Q: What does r2SCAN+D3(BJ) give for AlGa2As3 (Imm2) (remark: doubtful: it includes the strain energy of another functional's geometry)?
A: The energy of formation is -0.48 eV/atom.

Task: estimate the PET-OMAD-S+D3(BJ) (machine-learned potential) result for an isolated sheet of GaInSeTe (R3m) (1 layer).
Answer: energy of formation -0.18 eV/atom

Q: What does PBE give for a sheet of Sn4Se5S3 (Cm) (1 layer) (remark: doubtful: it includes the strain energy of another functional's geometry)?
A: The energy of formation is -0.35 eV/atom.

Task: estimate the PBE result for Ti2PbCaO6 (I-42m).
Answer: energy of formation -2.71 eV/atom

Task: estimate the PBE result for GaHgScO4 (R3m) (remark: doubtful: it includes the strain energy of another functional's geometry).
Answer: energy of formation -2.01 eV/atom

Q: What does LDA give for Sn2PbCd3S6 (Pm) (remark: doubtful: it includes the strain energy of another functional's geometry)?
A: The energy of formation is -0.53 eV/atom.

Q: What does r²SCAN give for tetragonal WPbO4?
A: The energy of formation is -2.09 eV/atom.
In the lab, it shows a formation enthalpy of -1121 kJ/mol (tetragonal).

Q: What does PBEsol give for Ta3Hf4TiSi8 (Pmm2) (remark: doubtful: it includes the strain energy of another functional's geometry)?
A: The energy of formation is -0.45 eV/atom.

Q: What does LDA give for a sheet of Sb2Te3 (Pnma) (1 layer)?
A: The energy of formation is 0.00 eV/atom.

Task: estimate the PET-OMAD-S (machine-learned potential) result for WP2 (Cmc21).
Answer: energy of formation -0.46 eV/atom

Task: estimate the PBE result for AlInO3 (C2/m) (remark: doubtful: it includes the strain energy of another functional's geometry).
Answer: energy of formation -2.22 eV/atom

Q: What does PBEsol give for YTaO4 (P21/c)?
A: The energy of formation is -3.30 eV/atom.
As measured, YTaO4 (M' monoclinic, P2/c) has a formation enthalpy of -2067 kJ/mol, or -3.571 eV/atom (powder, 298 K, oxide melt solution calorimetry with literature oxide enthalpies).

Task: estimate the r2SCAN+rVV10 result for W2MoNbS3Se5 (Pm) (remark: doubtful: it includes the strain energy of another functional's geometry).
Answer: energy of formation -0.83 eV/atom

Task: estimate the r²SCAN result for PdRbCsBr3Cl3 (C2).
Answer: energy of formation -1.36 eV/atom

Task: estimate the PET-MAD-S 1.6 (machine-learned potential) result for Li2GeSe2S (Cc).
Answer: energy of formation -0.94 eV/atom

Task: estimate the SevenNet-0+D3(BJ) (machine-learned potential) result for Hg5CdSe5S (Pm).
Answer: energy of formation -0.25 eV/atom

Task: estimate the PBEsol result for Pd8Ba4P3NSb4 (I4mm).
Answer: energy of formation -0.60 eV/atom

Task: estimate the PBEsol result for MgZn3Te4 (P63mc) (remark: doubtful: it includes the strain energy of another functional's geometry).
Answer: energy of formation -0.48 eV/atom

Q: What does PET-OMat-S (machine-learned potential) give for FeCoPtNi (Pmmm)?
A: The energy of formation is -0.15 eV/atom.

Q: What does PET-OMAD-S (machine-learned potential) give for an isolated sheet of SnTiSSe3 (Pm) (1 layer) (remark: doubtful: it includes the strain energy of another functional's geometry)?
A: The energy of formation is -0.71 eV/atom.

Task: estimate the r2SCAN+D3(BJ) result for AlScN2 (C2/m).
Answer: energy of formation -1.77 eV/atom

Q: What does MACE-MPA-0 (machine-learned potential) give for SnTi3Ba4O12 (R3m)?
A: The energy of formation is -3.00 eV/atom.

Task: estimate the MACE-MPA-0 (machine-learned potential) result for AlGa4As4Sb (Cm).
Answer: energy of formation -0.32 eV/atom

Task: estimate the MACE-MPA-0 (machine-learned potential) result for Ta2NbO6 (P-3m1) (remark: doubtful: it relaxed to a cell whose proportions differ from the given one's by over 8%).
Answer: energy of formation -2.52 eV/atom

Task: estimate the PET-OMAD-S (machine-learned potential) result for TiZrSi2 (Pmn21).
Answer: energy of formation -0.93 eV/atom

Task: estimate the PBE result for YInGe2O7 (C2).
Answer: energy of formation -2.13 eV/atom

Q: What does WC give for ZnCd2S3 (C2) (remark: doubtful: it includes the strain energy of another functional's geometry)?
A: The energy of formation is -0.69 eV/atom.

Task: estimate the MACE-MPA-0 (machine-learned potential) result for BiGa (P4/nmm).
Answer: energy of formation 0.03 eV/atom

Q: What does PBEsol give for Sn2AuPt (P-3m1) (remark: doubtful: it includes the strain energy of another functional's geometry)?
A: The energy of formation is -0.40 eV/atom.

Task: estimate the r²SCAN result for rock-salt SrSe (Fm-3m).
Answer: energy of formation -2.38 eV/atom
Experiment gives SrSe (Fm-3m) a formation enthalpy of -385.8 kJ/mol (298 K).

Task: estimate the SevenNet-l3i5 (machine-learned potential) result for Ge2SeTe (P21/m) (remark: doubtful: it includes the strain energy of another functional's geometry).
Answer: energy of formation -0.13 eV/atom

Q: What does PET-MAD-S 1.6+D3(BJ) (machine-learned potential) give for ZnCd3TeS3 (R3m)?
A: The energy of formation is -0.78 eV/atom.